DFT results

According to PBEsol, orthorhombic AgInSb2 (space group No. 25) has a V/N of 23.5 Å3/atom.

At the r2SCAN+D3(BJ) level, rhombohedral InAlS3 (space group No. 160) shows a V/N of 21.8 Å3/atom.

According to PET-OMat-S (machine-learned potential), orthorhombic Y2Ni2In (space group No. 71) has a V/N of 20.2 Å3/atom.

At the rev-vdW-DF2 level, trigonal SnMoS3Te (space group No. 156) shows a V/N of 22.7 Å3/atom.

At the PBEsol level, cubic BeZn3Te4 (space group No. 215) (-0.75% (111) biaxial strain) shows a V/N of 26.1 Å3/atom.

According to HSE06, monoclinic Sr2CuSn3 (space group No. 8) has a V/N of 27.8 Å3/atom.

At the r2SCAN level, B2NP (space group I-42d) (-2.4% biaxial strain in the (001) plane) shows a V/N of 8.3 Å3/atom.

At the PET-OMAD-S (machine-learned potential) level, orthorhombic GeO2 (space group No. 72) shows a V/N of 14.9 Å3/atom. When GeO2 (P42/mnm) is measured, the volume is 9.22 Å³/atom (diffraction).

At the HSE12s level, ZnSnAs2 (space group P-4m2) shows a V/N of 25.4 Å3/atom. Experimentally, ZnSnAs2 (I-42d) has a volume of 25.04 Å³/atom (diffraction).

At the r2SCAN level, tetragonal TaNbWMo (space group No. 139) shows a V/N of 16.7 Å3/atom.

According to HSE06, orthorhombic Cu2ZnSiS2Se2 (space group No. 42) has a V/N of 19.8 Å3/atom.

At the PBEsol level, hexagonal RbVCl3 (space group No. 194) (remark: not the ground state; doubtful: the cells may be in different spin or electronic states, so their differences needn't come from the stated change) shows a V/N of 24.1 Å3/atom. As measured, it has a volume of 25.77 Å³/atom (diffraction).

According to PET-OMAD-S (machine-learned potential), Mg5SSe4 (space group Immm) has a V/N of 19.6 Å3/atom.

At the r2SCAN level, orthorhombic RuAl5 (space group No. 47) shows a V/N of 14.9 Å3/atom.

At the HSE06 level, trigonal InGa3P3Sb (space group No. 156) shows a V/N of 23.7 Å3/atom.

According to MACE-MPA-0 (machine-learned potential), tetragonal CsKOsO4 (space group No. 82) has a V/N of 26.8 Å3/atom.